Calculated properties

Task: estimate the DFT-PBEsol result for TaW5Mo2 (space group I4/mmm).
Answer: volume 15.8 Å³ per atom

Task: estimate the HISS result for Na2LiZr3Rh3Sn3 (space group Imm2) (remark: doubtful).
Answer: mean electron mass 1.43 electron masses

Task: estimate the rVV10 result for 3R-MoS2 (space group R3m) (-2% uniaxial strain along [1-100]).
Answer: lowest optical phonon at the zone centre (negative if imaginary) 270.3 cm⁻¹

Task: estimate the DFT-r2SCAN result for Ni5Cu (space group P4/mmm) (in the Ni5Ag lattice).
Answer: density of states within about 0.2 eV of the Fermi level 1.191 states/eV per atom, spin polarisation near the Fermi level -72.34 % and largest spin moment on one atom 0.846 μB

Experiment gives CuAl2 (I4/mcm) a volume of 14.96 Å³/atom (diffraction).
Task: estimate the DFT-r2SCAN result for CuAl2 (space group Cmmm).
Answer: volume 14.2 Å³ per atom

Q: What does DFT-r2SCAN give for B3P2N (space group P3m1)?
A: The mean electron mass is 0.50 electron masses.

Task: estimate the DFT-r2SCAN result for Sn5SSe2Te2 (space group R-3m) (in the Pb5SSe2Te2 lattice) (remark: doubtful: the gap is so narrow that the bands may be crossed or inverted).
Answer: calculated band gap 0.06 eV

Task: estimate the DFT-HSE06 result for ZrMn2S6 (space group P-3m1).
Answer: net moment 0.67 μB per atom

Q: What does DFT-HSE06 give for LiNi2P2 (space group I4/mmm) (under biaxial strain of +1.5% in the (001) plane)?
A: The lowest optical phonon at the zone centre (negative if imaginary) is 149.2 cm⁻¹.

Q: What does HSEsol give for KNa4CuO2Se (space group P4/mmm)?
A: The calculated band gap is 2.73 eV.

Q: What does DFT-PBEsol give for TiSiC2 (space group R3m)?
A: The volume is 11.6 Å³ per atom.

Q: What does WC give for AlTaO4 (space group Cmmm)?
A: The calculated smallest direct gap is 1.954 eV.

Q: What does DFT-PBEsol give for AgZn2InSe4 (space group I-42m) (remark: without LO-TO splitting)?
A: The top optical phonon is 219 cm⁻¹.

Task: estimate the DD-RSH-CAM result for Rb2CaCl2I2 (space group I4/mmm).
Answer: calculated smallest direct gap 6.822 eV

Q: What does optB88-vdW give for CoZn5 (space group R32) (remark: without LO-TO splitting)?
A: The top optical phonon is 225 cm⁻¹.

Experimentally, InTe (Fm-3m) has a volume of 29.22 Å³/atom (diffraction).
Q: What does rev-vdW-DF2 give for InTe (space group R-3m)?
A: The volume is 36.3 Å³ per atom.

Task: estimate the DFT-PBEsol result for Al2NP (space group P3m1) (under 7.5 GPa).
Answer: volume 14.1 Å³ per atom

Q: What does PET-OMat-S (machine-learned potential) give for SrYZn2Ga2 (space group P-3m1)?
A: The elastic constant C44 is 23.30 GPa, the Poisson's ratio (Hill average) is 0.206, the longitudinal speed of sound in a polycrystal is 4.048 km/s, the transverse speed of sound in a polycrystal is 2.462 km/s and the elastic Debye temperature is 285.4 K.

Task: estimate the DFT-r2SCAN result for InVO4-III (under biaxial strain of +1.5% in the (100) plane).
Answer: energy relative to the unstrained cell 2.246 meV/atom and mean in-plane stress, positive in tension 1.753 GPa

Task: estimate the LDA (VWN) result for HfAu4 (space group I4/m) (+1% [001] uniaxial strain, lateral dimensions fixed).
Answer: density of states within about 0.2 eV of the Fermi level 0.288 states/eV per atom

Q: What does DFT-r2SCAN give for CuGaSeS (space group Cc)?
A: The volume is 20.1 Å³ per atom.

Task: estimate the DFT (LDA) result for VCoGe (space group F-43m) (remark: without LO-TO splitting).
Answer: top optical phonon 308 cm⁻¹

Task: estimate the optB88-vdW result for Mg3N2 (space group P63/mmc) (under biaxial strain of +2% in the (0001) plane).
Answer: volume 13.4 Å³ per atom

Q: What does r2SCAN+D4 give for CaMg2S3 (space group Immm)?
A: The mean electron mass is 0.46 electron masses.

Task: estimate the DFT-r2SCAN result for Ru3Zn2Si (space group Cmmm).
Answer: energy of formation -0.23 eV per atom

Q: What does r2SCAN+rVV10 give for MnIn2S2Se2 (space group P1)?
A: The net moment is 0.71 μB per atom.

Task: estimate the DFT-PBEsol result for TaMo3 (space group Cmcm).
Answer: volume 15.8 Å³ per atom

Q: What does OFR2 give for VRu3 (space group Pm-3m)?
A: The volume is 13.4 Å³ per atom.

Q: What does DFT-HSE06 give for In3NAs2 (space group P3m1) (+1% biaxial strain in the (10-10) plane)?
A: The calculated band gap is 0.00 eV.

Task: estimate the DFT-r2SCAN result for BAl4As4Sb (space group I-4m2) (under +3% shear between [100] and [001]) (remark: without LO-TO splitting).
Answer: top optical phonon 563 cm⁻¹

Q: What does r2SCAN+SOC give for Nb5Ru (space group P4/mmm)?
A: The energy of formation is -0.16 eV per atom.

Task: estimate the DFT-PBEsol result for BaMg2AsBi (space group P3m1).
Answer: volume 29.8 Å³ per atom